DFT results

Compound	Symmetry	System	expt.	Method	Calculated band gap E_g [eV]
Na₂GeBr₂Cl₂	Cmmm	+2% [010] uniaxial strain	-	HSE06	3.68
Hg₄S₃Se	Pmm2	-	-	HSE06	0.19
Sr₂PbO₄	P2₁/m	-	Sr2PbO4 (orthorhombic Pbam): band gap 1.75 eV (powder, 300 K, UV-Vis diffuse reflectance)	DD-r2SCANH	4.36
Ba4As2HBr	R-3m	+3% biaxial strain in the (0001) plane	-	DSH	2.61
HfSiC2	P63mc	-	-	TPSS	1.03
Sc₃NiAl₃Si₂	P6̄2m	-	-	r²SCAN	0.00
Mn₂CoGa	F4̄3m	+2.4% equibiaxial strain in (111), other strain components zero	unstrained Mn2CoGa (F-43m): band gap 0 eV (metallic, no gap)	LAK	0.00
KClF₆	R3̄	+2.25% strain along the [112̄0] axis, no transverse cell relaxation	-	WC	3.33
NaLaRuH₆	F4̄3m	strained +2.25% in shear between [001] and [110]	-	HSE06	3.69
MgHfZnGa	Pmmm	+2.25% equibiaxial strain in (010), other strain components zero	-	HSE06	0.00
Ga₅P₄Sb	R3m	-	-	GW (G₀W₀@r2SCAN)	0.84
Zn₄Hg₃S₆Se	R3m	1 GPa	-	vdW-DF3-opt1	0.00
Pd₂InSn	P4/mmm	keeping the Pd₂InAl lattice	-	HSE06	0.00
SrMgAg₅	I4̄m2	+0.75% [001] uniaxial strain	-	HSE06	0.00
BaNi₃	R3̄m	+2% [0001] uniaxial strain	-	OFR2	0.00
ScCuS2	P-421m	-	ScCuS2 (P3m1): band gap 2.05 eV (powder, diffuse reflection spectroscopy)	RS-DDH	1.64
WFe5	P-62m	-	-	HSE06	0.00
CSe₂	R3̄c	-	-	HSE06+D3(BJ)	2.79
ZrGaSi2	I4/mmm	-	-	HSE06	0.00
Ti3Ag	Pm-3n	-3% biaxial strain in the (001) plane	-	HSE06	0.00
Au₂SnBr₆	R3̄	4 GPa	-	HSE06+D3	1.44
Ba₄BiAs₃O₁₀	P1	keeping the Ba₄BiSb₃O₁₀ lattice	-	HSE06	3.40
InGaAl₄Te₆	Cm	-	-	RS-DDH+SOC	1.96
CsLiAu2F8	Imm2	-	-	HSE06	4.29